Simulation summary

Crystal & Symmetry & Case & Theory & Remark & VBM depth below vacuum [eV] & measured \\
\hline
anatase TiO$_2$ & - & (110) surface plane, 5.3 Å film & PBEsol & - & 7.27 & TiO2 (anatase, I41/amd): ionisation energy 7.3 eV (valence band maximum relative to vacuum) \\
tetragonal YScInN$_3$ & I4mm & (110) surface plane, 9.5 Å film & PBE & - & 3.71 & - \\
chalcopyrite-type ZnSnP$_2$ & - & (110) surface plane, 6.0 Å film & HSE06@PBE & - & 5.62 & ZnSnP2 (I-42d): ionisation energy 5.2 eV \\
ilmenite-type MgSnO3 & R-3 & (0001) surface, 18.6 Å film & PBE & - & 5.96 & - \\
BiSb$_3$Se$_2$Te$_3$S & - & 2D form & PBEsol & doubtful & 4.99 & - \\
InSb & - & (110) thin film, about 14 Å thick, with As for the outermost Sb & PBEsol+D3(BJ) & - & 4.56 & - \\
hexagonal AgCl & P6$_3$mc & (10-10) surface plane, 10.9 Å film & PBEsol & - & 6.41 & AgCl (Fm-3m): ionisation energy 6 eV (photoemission threshold) \\
monoclinic BeHgZnTe$_3$ & Cm & (010) surface plane, 8.5 Å film & PBE+D3(BJ) & - & 5.13 & - \\